| Compound | Symmetry | Case | Functional | Result | experiment |
|---|---|---|---|---|---|
| MgTiPt2 | P4/mmm | - | r2SCAN | volume 15.5 Å³ per atom | - |
| YCu2ScTe4 | P2/m | - | r²SCAN's bands fitted to HSE06's (with spin-orbit coupling) | band gap of the bands used, in HSE06 with spin-orbit coupling 0.49 eV | - |
| Ba3In2P4 | C2/c | - | r²SCAN+rVV10 | formation energy -1.03 eV per atom | - |
| C14 TiCr2 | P63/mmc | - | r2SCAN | magnetic moment 0.00 μB per atom | - |
| filled skutterudite YFe4P12 | - | - | r2SCAN | density 4.87 g/cm³; energy above competing phases 31 meV/atom; cohesive energy 4.27 eV/atom; states at Fermi level 0.37 per eV per atom | - |
| NiPd2Te2 | Ibam | - | PBEsol | magnetic moment 0.00 μB per atom | - |
| GeP2Se6 | R3 | - | r²SCAN+rVV10 | volume 24.8 Å³ per atom | - |
| Cs4O(001) surface | I41/amd | - | r²SCAN+rVV10 | work function 1.76 eV | - |
| LuMn6Sn6 | P6/mmm | - | r2SCAN | formation energy -0.16 eV per atom | - |
| Cs3Bi7Se12 | Cm | - | Meep, on r²SCAN+rVV10 with the gap of HSE06 | wire-grid extinction ratio at 193 nm 4.4 dB; wire-grid transmittance at 193 nm 17 % | - |
| Mg4HgS5 | R3m | - | r²SCANh | calculated least direct gap 2.30 eV; calculated band gap with spin-orbit coupling 2.28 eV; density 3.27 g/cm³; energy above competing phases 37 meV/atom | - |
| HfTe4 | P21/m | (001) surface | r2SCAN | surface energy 0.03 J/m² | - |
| GaGeO3 | P-31m | - | HSE06 | calculated band gap 3.87 eV | - |
| Ga5As3Se3 | Pmm2 | - | r2SCAN | formation energy -0.56 eV per atom | - |
| BaTe3O7 | P21/c | - | Boltzmann equation in r²SCAN | share of the lattice thermal conductivity that is tunnelling between modes at 300 K by the Boltzmann equation in r2SCAN 41.61 %; ratio of the best direction's lattice thermal conductivity to the worst's at 300 K by the Boltzmann equation in r2SCAN 1.41; lattice thermal conductivity in its worst direction at 300 K by the Boltzmann equation in r2SCAN 0.90 W/(m K); mean width of the phonons, as a share of their frequency, at 300 K by the Boltzmann equation in r2SCAN 3.94 %; mean lattice thermal conductivity in r2SCAN at 300 K 1.03 W/(m K) | - |
| FeIr | Pmma | NM calculation | r2SCAN | volume 12.1 Å³ per atom | - |
| MoGaGe | P3212 | - | r2SCAN | formation energy -0.14 eV per atom | - |
| Mn3Pd7(11-1) surface | C2/m | - | r2SCAN | surface energy 1.76 J/m² | - |
| Cd4GeSe6 | Cc | - | HSE06 | calculated least direct gap 1.66 eV | band gap = 1.77 eV (single crystal, direct, photocurrent quantum yield spectra) |
| Pr3Pd7As4 | C2/m | - | r2SCAN | mean ε2 of the transitions between bands from 800 to 2500 nm 25.7; mean absorption of a small sphere in water from 700 to 1350 nm 6.6 μm² per μm³; mean absorption of a small sphere in water from 400 to 700 nm 13.9 μm² per μm³ | - |
| MoNiB2 | Pnma | - | PBEsol with the coupling to phonons | Sommerfeld coefficient γ 3.34 mJ/(mol K²) | - |
| Sc4GeS3 | I4/mmm | - | r2SCAN | volume 18.6 Å³ per atom | - |
| gamma-Y2Si2O7 | P21/c | - | Boltzmann equation in r²SCAN | share of the lattice thermal conductivity that is tunnelling between modes at 300 K by the Boltzmann equation in r2SCAN 6.47 %; ratio of the best direction's lattice thermal conductivity to the worst's at 300 K by the Boltzmann equation in r2SCAN 1.23; lattice thermal conductivity in r2SCAN at 300 K in the worst direction 5.33 W/(m K); mean width of the phonons, as a share of their frequency, at 300 K by the Boltzmann equation in r2SCAN 1.78 %; mean lattice thermal conductivity at 300 K by the Boltzmann equation in r2SCAN 5.87 W/(m K) | Y2Si2O7 (C2/m): thermal conductivity = 6.3 W/(m K) (polycrystal, 295 K, steady-state thermoreflectance) |
| ScIn2 | Cmmm | - | r2SCAN | shear modulus 41 GPa; Young's modulus 102 GPa | - |